{"formula": "SiS2", "sg": "Pa-3", "case": "(001) surface, 5.7 Å film", "xc": "DFT-PBEsol", "remark": "doubtful: the cells may differ in a second way, such as a distortion that only some of them made, so their differences needn't come from the stated change", "ionization potential [eV]": 6.2}
{"formula": "Cu2InAlO4 (11-20) surface", "sg": "R-3m", "case": "6.1 Å slab", "xc": "RPBE+D3", "ionization potential [eV]": 4.4}
{"formula": "PbCl2 (110) surface", "sg": "Fm-3m", "case": "9.8 Å slab", "xc": "RPBE", "ionization potential [eV]": 6.6}
{"formula": "GeSc2Te4 (100) surface", "sg": "I-4m2", "case": "8.7 Å slab", "xc": "DFT-HSE06", "ionization potential [eV]": 4.9}
{"formula": "MgS", "sg": "P63mc", "case": "(10-10) surface, 3.5 Å film", "xc": "DFT-PBE", "ionization potential [eV]": 4.7}
{"formula": "rutile MgF2", "sg": "P42/mnm", "case": "(001) surface, 6.2 Å film", "xc": "DFT-PBE", "ionization potential [eV]": 8.3}
{"formula": "NaCl-type KI (001) surface", "case": "7.2 Å slab", "xc": "HSE06@PBE", "ionization potential [eV]": 6.5, "experiment": "KI (Fm-3m): ionisation energy 7.19 eV (photoelectric threshold)"}
{"formula": "TiO2(B)", "sg": "C2/m", "case": "(001) face, 18.8 Å slab", "xc": "DFT-PBEsol", "ionization potential [eV]": 7.0, "experiment": "TiO2 (P42/mnm): ionisation energy 7.57 eV (single crystal, (001) face, UPS work function plus XPS valence-band edge)"}
{"formula": "Sb2SSeTe", "case": "V_Te⁰ (3-fold site) in a sheet, 20-atom simulation cell", "xc": "revPBE", "remark": "doubtful", "ionization potential [eV]": 4.8}
{"formula": "Ca3BN3", "sg": "P4/mmm", "case": "(110) surface, 5.0 Å film", "xc": "HSE06@PBE", "ionization potential [eV]": 3.6}
{"formula": "CdCl2", "sg": "R-3m", "case": "isolated sheet, N = 3 layers", "xc": "r2SCAN+D3(BJ)", "ionization potential [eV]": 8.3}
{"formula": "chalcopyrite InGaP2", "sg": "I-42d", "case": "(110) surface, 4.0 Å film", "xc": "vdW-DF2", "ionization potential [eV]": 5.6}
{"formula": "Na2LiF3 (10-10) surface", "sg": "P-3m1", "case": "11.0 Å slab", "xc": "LAK", "ionization potential [eV]": 7.2}
{"formula": "galena (PbS)", "case": "(001) face, 5.9 Å slab", "xc": "HSE06@PBE", "ionization potential [eV]": 4.7, "experiment": "PbS (Fm-3m): ionisation energy 5 eV (photoemission threshold)"}
{"formula": "orthorhombic MgSiN2", "sg": "Pna21", "case": "(100) surface, 7.9 Å film", "xc": "PBEsol+D3", "ionization potential [eV]": 4.7}
{"formula": "CdPO3", "case": "isolated sheet", "xc": "DFT-HSE06", "ionization potential [eV]": 8.7}